First-principles data

Mn₂VO₅ (Pnma) / r2SCAN+rVV10 / volumetric mass density: 4.19 g/cm^3 / decomposition energy (negative if stable): 37 meV/atom / cohesive energy per atom: 5.57 eV per atom
BaZn₂O₃ (Immm) / HSE06 / V/N: 13 Å³/atom
Li4Ce3Ge4 (Immm) / r2SCAN+rVV10 / volumetric mass density: 5.52 g/cm^3 / decomposition energy (negative if stable): -15 meV/atom / cohesive energy per atom: 3.95 eV per atom / Fermi-level density of states: 0.59 per eV per atom
ThWB₄ (Cmmm), (010) facet / r2SCAN+rVV10 / specific surface energy: 2.6 J m-2
potassium niobium oxide (Pm-3m) / r²SCAN / calculated band gap: 1.9 eV
Ca4Sb2Te (I-42d), neutral Ca vacancy / r²SCAN / change in net magnetic moment per vacancy: 1.04 Bohr magnetons
Ag₂ZnGeTeS₃ (Cm), face: (2 0 -1) / a search for surface states (r2SCAN+rVV10) (remark: may differ on a face or cut of like energy; a narrow gap among heavy atoms, without spin-orbit coupling) / calculated surface bandgap Eg: 0.00 eV
strontium orthoplumbate (Pbam) / r2SCAN+rVV10 / V/N: 15 Å³/atom; vs experimental value: volume = 15.47 Å³/atom (diffraction)
Zn2Ti3O8 (P4332) / r²SCAN / K0: 140 GPa
ScAg₄ (I4/m) / r²SCAN / volumetric mass density: 8.92 g/cm^3 / decomposition energy (negative if stable): -11 meV/atom / cohesive energy per atom: 3.28 eV per atom / Fermi-level density of states: 0.36 per eV per atom
lanthanum(III) tungstate (Pbcn) / HSE06 / V/N: 24 Å³/atom
Al₂Ti₇O₁₅ (C2/m), (201) facet / r²SCAN / specific surface energy: 1.2 J m-2
TaPtTe5 (Cmcm) / r2SCAN+rVV10 / K0: 37 GPa
Hf2SiAs2Te (P-4m2) / r²SCAN / formation energy from the elements: -0.6 eV per atom
AgAuZn₂ (Fm-3m), (110) facet / r²SCAN (remark: on (110), O next to Zn, H to Au) / ΔE‡_diss(H₂O*, r²SCAN): 1.04 eV / r²SCAN barrier height Eb for dissociative chemisorption of gaseous H₂O: 0.72 eV / transition-state energy ETS for dissociative adsorption of H₂O (r²SCAN): 0.721 eV
Bi₄ZrSi₅O₁₈ (Pm) / HSE06 / magnetic moment per atom: 0.0 Bohr magnetons per atom
ordered In₀.₀₆₂₅Al₁.₉₃₇₅CSe₀.₅S₀.₅ (P1) / r2SCANh / calculated energy gap including spin-orbit interaction: 2.37 eV / volumetric mass density: 3.32 g/cm^3 / decomposition energy (negative if stable): 25 meV/atom
Mg2HgZnSe4 (I-42m) / HSE06 / V/N: 26 Å³/atom
Al2GeTe (I-42d), neutral Te vacancy / r2SCANh / change in net magnetic moment per vacancy: 0.00 Bohr magnetons
Rb₆HgSe₄ (P6₃mc), As at the Se position (As_Se) / r2SCAN+rVV10, against HSE06's band edges / depth ΔE of the deepest defect level from the closer of Ec and Ev: 0.92 eV / depth of the donor charge transition level from the CBM: 1.27 eV / acceptor transition level of the dopant relative to the valence-band maximum: 1.39 eV
VPd₆Cd (P4/mmm) / r²SCAN / shear modulus: 57 GPa / E-modulus: 154 GPa
moganite (silicon dioxide) (C2/c) / HSE06 / calculated band gap: 7.8 eV; vs experimental value: SiO2 (phase not stated): band gap = 9.0 eV (indirect)
KDyTe2 (R-3m) / r²SCAN / formation energy from the elements: -1.7 eV per atom
Fe₄Pt (I4/m), (310) facet / RPBE / RPBE E_ads(N₂, molecular): -0.30 eV
wurtzite silicon carbide, interstitial H (Hᵢ) / the study of a defect in DD-RSH-CAM (with r2SCAN's lattice and size correction) / EA − E_VBM of the defect (DD-RSH-CAM): 1.88 eV / distance of the deepest charge transition level from the closer band edge, calculated with DD-RSH-CAM: 1.56 eV / DD-RSH-CAM donor level of Hi below the conduction band minimum: 1.56 eV / H⁺ interstitial formation energy for EF at the top of the valence band (DD-RSH-CAM, chemical potential set by H₂ gas): 1.31 eV
Sr₂As (I4/mmm), (100) facet / r²SCAN / specific surface energy: 0.5 J m-2
MgMnB₂O₅ (P-1) / r2SCAN+U / V/N: 10 Å³/atom
HgBeS2 (I-42d), (110) surface / r2SCAN+rVV10 / electron affinity (semilocal DFT): 4.25 eV / ionization potential (semilocal DFT): 6.14 eV
BiScTe₃ (R3m) / HSE06+D3 / formation energy from the elements: -0.8 eV per atom
ZnBe₄Te₅ (I-4), neutral vacancy on the Te sublattice (V_Te), at the Te-rich extreme / r2SCAN+rVV10 / E_form: 4.0 eV
La6CoPd2 (P-62m), (11-20) surface / PET-MAD, on structures that it relaxed and DFT didn't (remark: on the first side of (11−20), next to La and Pd) / machine-learned force field (MLFF) energy of side-by-side H₂ dissociation products at MLFF-optimized geometries: -0.89 eV
Pt6Cu5As (C2/m) / r²SCAN / formation energy from the elements: -0.1 eV per atom